First-principles data

r²SCAN run on K3NaCaCl6 in R-3c finished: calculated bandgap energy = 5.9 eV
HSE run on CsBe3Si5P9 in P2221 finished: calculated bandgap energy = 0.0 eV
DD-r2SCANH with spin-orbit coupling run on HgBe2Se3 in C222_1 finished: calculated bandgap energy = 2.6 eV
GGA-PBEsol run on ReRuAlSi2 in I4mm finished: calculated bandgap energy = 0.0 eV
HSE run on AgMgBeAlTe4 in I-4 finished: calculated bandgap energy = 2.8 eV
HSE run on pyrochlore Y2Ti2O7 in Fd-3m finished: calculated bandgap energy = 4.5 eV
r²SCAN run on Ti3Al5 in C2/m finished: calculated bandgap energy = 0.0 eV
HSE run on Lu3Au3Sb4 in I-43d finished: calculated bandgap energy = 1.0 eV
HSE run on Ga4SnS7 in Pc finished: calculated bandgap energy = 3.2 eV; vs experiment: band gap 3.1 eV
HSE run on Mg3WN4 in Pmc2_1 finished: calculated bandgap energy = 4.5 eV
HSE run on LiCuTe in F-43m finished: calculated bandgap energy = 2.2 eV
r²SCAN run on Be3Zr2O7 in P-42_1m finished: calculated bandgap energy = 4.2 eV
r²SCAN run on KNa2AuO2 in Pnnm finished: calculated bandgap energy = 2.6 eV
DD-r2SCANH with spin-orbit coupling run on Sr4La5In5Ta2O24 in P-1 finished: calculated bandgap energy = 5.3 eV
G0W0 with spin-orbit coupling run on K3BiO in C2/m finished: calculated bandgap energy = 1.0 eV
HSE run on chalcopyrite-type ZnGeP2 finished: calculated bandgap energy = 1.9 eV; vs experiment: band gap 2.2 eV (chalcopyrite, 0 K, direct)